compound & symmetry & case & experiment & theory & V/N [Å³ per atom] \\
\hline
rock-salt AgCl & Fm-3m & started as P21/m & volume 21.33 Å³/atom (diffraction) & DFT (PBEsol) & 20.2 \\
K2InBO4 & F-43m & - & - & r2SCAN+SOC & 15.9 \\
Zr$_2$PbBaO$_6$ & P4/mmm & at 5 GPa & - & PET-OMat-S (machine-learned potential) & 14.5 \\
Cd$_4$SSe$_2$Te & P3m1 & - & - & PET-OMat-S (machine-learned potential) & 30.5 \\
GaScYN$_3$ & Imm2 & - & - & DFT (PBEsol) & 11.8 \\
Zr4Al2CN & P-3m1 & - & - & PET-MAD-S 1.6 (machine-learned potential) & 16.9 \\
HgCdSbCl & P3m1 & at 0.5 GPa & - & revPBE+D3(BJ) & 32.9 \\
Na$_3$As & P6$_3$/mmc & - & volume 25.17 Å³/atom (diffraction) & DFT (PBEsol) & 24.7 \\